DFT results

Calculations on HgI₄Zn (P4̄m2, tetragonal) (+1.2% (001) biaxial strain) with PET-OMat-S+D3(BJ) (machine-learned potential) yield a volume of 38.1 Å3/atom. With MACE-MPA-0 (machine-learned potential), we obtain for CNNbW (P3m1, trigonal) (+0.75% (0001) biaxial strain) a volume of 10.7 Å3/atom. With PBEsol, we obtain for AlGa₂N₃ (Immm, orthorhombic) (+1% uniaxial strain parallel to [001]) a volume of 9.1 Å3/atom. With PBEsol, we obtain for CdNb₂S₇Zn (C2, monoclinic) (+1.5% (001) biaxial strain) a volume of 23.5 Å3/atom. Calculations on Al₂Ga₂PSb₃ (Amm2, orthorhombic) (at 1 GPa) with PW91 yield a volume of 27.5 Å3/atom. With SevenNet-l3i5 (machine-learned potential), we obtain for Fe₂LiO₄Sc (P4/mmm, tetragonal) (at 2 GPa) a volume of 11.1 Å3/atom. Calculations on AuCuSn2 (P-3m1) (+3% uniaxial strain along [0001]) with optB88-vdW yield a volume of 21.9 Å3/atom. With MACE-MPA-0 (machine-learned potential), we obtain for MgO₆Zn₅ (P3m1, trigonal) a volume of 12.4 Å3/atom. With PBE+D4, we obtain for CaNaO2 (P4/mmm) a volume of 13.8 Å3/atom. With PET-OMat-S (machine-learned potential), we obtain for Si (C2/m) (+1.6% biaxial strain in the (001) plane) a volume of 21.7 Å3/atom. As measured, unstrained Si (Fd-3m) has a volume of 20.02 Å³/atom (diffraction). With PBEsol, we obtain for AlGaIn₂O₆ (R3, rhombohedral) (-3% uniaxial strain parallel to [112̄0]) a volume of 10.5 Å3/atom. Calculations on GaIn₃N₄ (P3m1, trigonal) with PBEsol yield a volume of 14.5 Å3/atom.